We ran r2SCANh on AsBa₄BiO₈ (space group Cmmm) (lattice fixed to that of Ba₄BiSbO₈) and found that its calculated smallest direct gap is 2.804 eV. When LaSiAl3 (space group I4mm) (on the lattice of LaGaAl3) is calculated with DFT-HSE06, the N(E) within ~0.2 eV of EF is 0.311 states/eV per atom. When AlAs₂In₃PSb (space group Cm) is calculated with DFT-PBEsol, the shear modulus (VRH average) is 27.66 GPa, the E_VRH is 71.37 GPa, the Poisson's ratio (Hill) is 0.290, the Vickers hardness HV from an empirical formula is 4.176 GPa, the longitudinal sound speed in the polycrystalline material is 4.287 km/s and the polycrystalline transverse sound velocity is 2.331 km/s. When PSc₄Se₃ (space group Pm3̄m) (biaxial ε∥ = +1%, (111) plane) is calculated with DFT-HSE06, the calculated E_gap is 0.00 eV. When Bi2Te3-type diindium tritelluride (+1.5% strain applied along the [112̄0] axis) is calculated with optB88-vdW (remark: doubtful: the result may owe much to the strain of another method's geometry), the N(E) within ~0.2 eV of EF is 0.307 states/eV per atom. We ran DFT-PBEsol on Ba2Mn2Ni2SbAs3 (space group C2) and found that its N(E) within ~0.4 eV of EF is 0.698 states/eV per atom, its spin polarization ratio near the Fermi energy is 22.17 %, its maximum phonon frequency at Γ (simulation cell) is 268.5 cm⁻¹ and its largest on-site spin moment is 2.956 μB. When cadmium carbodiimide (space group C2/m) is calculated with DFT-HSE06, the calculated E_gap is 3.56 eV. We ran DFT-r2SCAN on In2Al3PAs4 (space group I-4m2) and found that its calculated smallest direct gap is 1.466 eV. We ran DFT-r2SCAN on CdIn₆W₃Zn₂ (space group Fmmm) and found that its N(E) within ~0.4 eV of EF is 0.170 states/eV per atom. When F₄In₃K (space group Pm) is calculated with PBEsol+D3, the cell volume per atom is 18.5 Å³/atom. When Rb4H4TeSSe2 (space group Cm) (on the lattice of Cs4H4TeSSe2) is calculated with DFT-r2SCAN (remark: without LO-TO splitting), the ω_max(Γ) is 2648 cm⁻¹. We ran PET-OMAD-S (machine-learned potential) on CsH₂I (space group Pmmn) (biaxial ε∥ = +0.8%, (001) plane) and found that its elastic strain energy is 0.218 meV/atom and its average in-plane normal stress (+ tensile, − compressive) is 0.145 GPa. When Zr2Nb2CB3 (space group Cmmm) is calculated with DFT-PBEsol, the bulk modulus is 223 GPa. We ran PET-MAD-S 1.6 (machine-learned potential) on Ba2SrPd6Sn3 (space group C2/m) and found that its ΔHf is -0.75 eV/atom. We ran LDA+SOC on In2PtAg (space group P4/mmm) and found that its N(E) within ~0.2 eV of EF is 0.309 states/eV per atom. We ran DFT-r2SCAN on AlAs₃Ga₇N₅ (space group P3m1) and found that its ΔHf is -0.31 eV/atom. We ran DFT-PBEsol on ordered Cs₀.₄Li₀.₆H (space group C2/m) and found that its hole effective mass mh* harmonically averaged over directions is 0.909 m_e, its shear modulus (VRH average) is 12.32 GPa, its E_VRH is 30.21 GPa, its Poisson's ratio (Hill) is 0.226 and its longitudinal sound speed in the polycrystalline material is 3.428 km/s. When cadmium(II) sulfide (space group R3m) is calculated with SevenNet-0+D3(BJ) (machine-learned potential), the cell volume per atom is 25.3 Å³/atom. In experiments on CdS (F-43m), the volume is 24.81 Å³/atom (diffraction). We ran DFT-r2SCAN on Na2ScO6Cl (space group R-3) (remark: doubtful: two programs disagree under PBEsol) and found that its CBM effective mass is 0.80 m_e. We ran r2SCAN-L on AlC₂Hf (space group P4/mmm) and found that its ΔHf is -0.19 eV/atom. We ran SevenNet-l3i5 (machine-learned potential) on MgNiP (space group P6₃/mmc) and found that its ΔHf is -0.58 eV/atom. We ran HSE06+D3(BJ) on H₂ILa (space group R3̄m) and found that its cell volume per atom is 19.5 Å³/atom. We ran DFT-HSE06 on Mn2AlIn (space group P4/mmm) and found that its N(E) within ~0.4 eV of EF is 0.370 states/eV per atom, its spin polarization ratio near the Fermi energy is -14.66 %, its largest on-site spin moment is 4.355 μB and its energy relative to the composition-weighted average of MnAl and MnIn in their P4/mmm forms is 44.84 meV/atom. We ran DFT-r2SCAN on GaSSbSe₃ (space group P1) (remark: doubtful) and found that its hole effective mass mh* harmonically averaged over directions is 0.525 m_e.